DFT results

Compound	Symmetry	System	Theory	Remark	Result	measured
β-diniobium nitride	#162	Ta_Nb center, 1/18 substitution	GGA-PBEsol	-	density of states within about 0.4 eV of the Fermi energy 0.414 states/eV per atom	-
monoclinic H4FeMnO4	#10	Cu_Mn center, 1/4 substitution	DFT-LDA	not the ground state	net spin magnetisation per cell 32 Bohr magnetons; largest on-site spin moment 4.562 Bohr magnetons	-
Cu2Sb	P4/nmm	-	GGA-PBE	-	atomic volume 16.6 A^3/atom	volume = 16.28 Å³/atom (diffraction)
Pd4GeSi3	R3	As substituting for Ge, 1 in 4	GGA-PBE	-	density of states within about 0.4 eV of the Fermi energy 0.372 states/eV per atom	-
monoclinic InGa5Te6	#8	sheet, 1 layer thick	r2SCAN+D4	-	conduction band minimum below the vacuum level 3.53 eV	-
rhombohedral ordered Al0.5In1.5O3	#146	-	r²SCAN	-	hole conductivity effective mass (directional harmonic mean) 2.235 m₀	-
rhombohedral ordered Sn0.375Si0.625	#146	-	SevenNet-0 (machine-learned potential)	-	elastic Debye temperature θ_D 190.8 K	-
trigonal GaAlNP	#156	(11-20) surface, 8.7 Å thick film	r²SCAN	-	IP 5.16 eV	-
MnS	I-4m2	Ga substituting for Mn, 1 in 16	GGA-PBE	-	substitutional energy 0.73 eV	-
rhombohedral silver bifluoride (AgHF2)	#166	(10-10) surface, 5.6 Å thick film	PBE+D4	-	calculated direct band gap 1.098 eV	-
monoclinic AgAl3	#12	(0 0 1) surface, 5.0 Å thick film	GGA-PBE	-	calculated band gap E_g 0.00 eV	-
trigonal ordered Ga0.5Al0.5N	#156	(11-20) surface, 9.4 Å thick film	GGA-PBEsol	-	specific surface energy 2.13 J m⁻²	-